Co2MnO6 in C2/m, monoclinic; DFT (r2SCAN); enthalpy of formation -1.38 eV/atom
TiFe3 in Pm-3m; DFT (r2SCAN); enthalpy of formation 0.00 eV/atom
YbAgPb in P-62m; DFT (r2SCAN); magnetization M 0.00 Bohr magnetons per atom
Ho2TlGe2 in P4/mbm, tetragonal; a learned potential, Reuss's bound at 300 K, on a structure that the potential relaxed and DFT didn't; MLFF Reuss bound on the bulk modulus at room temperature 69.7 GPa
Rb4Sr2Sb2O in I4/mmm, tetragonal; r²SCAN+rVV10; static dielectric constant 30.3
K2AgBi in Cmcm, orthorhombic; hybrid DFT (HSE06); calculated minimum vertical gap between the valence and conduction bands 1.65 eV
Ca2In3Al in P3m1, trigonal; DFT (r2SCAN); enthalpy of formation -0.52 eV/atom
Y2Au in Pnma; DFT (r2SCAN); density ρ 7.85 g/cc; energy above the convex hull of competing phases -47 meV/atom; cohesive energy of the solid 4.60 eV/atom; Fermi-level density of states 0.84 per eV per atom
NaNbN2 in P63/mmc; r²SCAN+rVV10; enthalpy of formation -1.02 eV/atom
LiSr2CuH6 in I4/mmm, tetragonal, no spin; r²SCAN+rVV10; enthalpy of formation -0.51 eV/atom
K3Lu2Zn5Ge5 in P-6m2, hexagonal; DFT (r2SCAN); atomic volume 24.0 A^3/atom
CuTaBr3Cl3 in R3, rhombohedral; the Bethe-Salpeter equation (on r²SCAN's bands); lowest singlet exciton binding energy from the Bethe–Salpeter equation 0.642 eV; energy offset ΔE of the lowest optically bright exciton from the lowest singlet state 0.000 meV; first bright exciton's total oscillator strength 0.92 per nm³; oscillator strength of the first bright exciton along its strongest polarization direction 1.4 per nm³; singlet–triplet energy gap ΔEST 45.9 meV
nickeline (nickel arsenide); DFT (r2SCAN); density ρ 7.87 g/cc; cohesive energy of the solid 4.05 eV/atom; Fermi-level density of states 0.46 per eV per atom [measured: density = 7.8 g/cm³ (nickeline, printed as specific gravity)]
Cs2HgPdI6 in I4/mmm, tetragonal; r²SCAN+rVV10; hole effective mass in the heaviest direction 3.03 m_0; separation ΔE between the top valence band and the next lower band at the hole band edge 0.15 eV; minimum energy separation to the next conduction band for states near the CBM 1.19 eV; minimum energy spacing between the highest and second-highest valence bands near the band edge 0.02 eV; highest conduction- or valence-band effective mass m* in any direction 3.03 m_0; greater of the density-of-states masses mde and mdh 3.06 m_0
Be2VO3F3 in C2; DFT (r2SCAN); magnetization M 0.00 Bohr magnetons per atom
Na2Sr2U3O12 in R-3m, rhombohedral; hybrid DFT (HSE06); calculated band gap 3.46 eV
ZrNbTc in I4mm, tetragonal; DFT (r2SCAN); enthalpy of formation -0.30 eV/atom
RhAsO in Pca2_1, orthorhombic; hybrid DFT (HSE06); calculated band gap 2.22 eV
LuSeCl in Pmmn, orthorhombic; r²SCAN+D4; magnetization M 0.00 Bohr magnetons per atom
AuBiAs6P8 in Pnma, orthorhombic, temperature: 300; Boltzmann equation in PET-MAD, on a structure that the potential relaxed and DFT didn't; isotropic average of the lattice thermal conductivity κl at room temperature from MLP-based BTE calculations 0.49 W m-1 K-1; κL,avg (300 K, isotopically pure, BTE, MLIP) 0.49 W m-1 K-1; mean frequency-normalised phonon linewidth at room temperature from MLIP-based Boltzmann transport 5.2 %; relative contribution of four-phonon processes to the scattering of heat-carrying modes at room temperature, from the Boltzmann transport equation with a machine-learned potential 10 %; mean free path above which phonons carry half of the heat at room temperature (Boltzmann transport, machine-learned potential) 3.2 nm
KVMoO6 in Cm, monoclinic; DFT (r2SCAN); atomic volume 14.6 A^3/atom
KSrP in Pnma; hybrid DFT (HSE06); calculated band gap 2.28 eV
Nd2CoAlO6 in P2_1/c, monoclinic; r²SCAN+U; density ρ 7.33 g/cc; energy above the convex hull of competing phases -6 meV/atom
lanthanum gallate (LaGaO3) in Imma, orthorhombic; DFT (r2SCAN); atomic volume 11.8 A^3/atom [measured: LaGaO3 (Pnma): volume = 11.78 Å³/atom (diffraction)]